First-principles data

formula	symmetry	observed	theory	remark	calculated bandgap [eV]
Dy2MoO5	P4/m	-	HSE06	4f levels left out	1.36
orthorhombic perovskite VCaO3	-	-	r²SCAN+U	-	0.35
Co3Nb5	Im-3m, No. 229	-	r2SCAN	-	0.00
BaC2	R-3m, No. 166	-	DD-r²SCANH with spin-orbit coupling	-	3.45
In2S3	Fddd	In2S3 (I41/amd): band gap 2.12 eV (powder, optical characterisation)	r²SCAN+rVV10	-	1.29
Na7K2Sb3	I4/mmm, No. 139	-	HSEsol	-	1.15
NbP	P63/mmc	NbP (non-centrosymmetric tetragonal, I41md): band gap 0 eV (metallic, no gap)	r²SCAN+rVV10	-	0.00
NbTi2Zr	P-3m1, No. 164	-	r2SCAN	-	0.00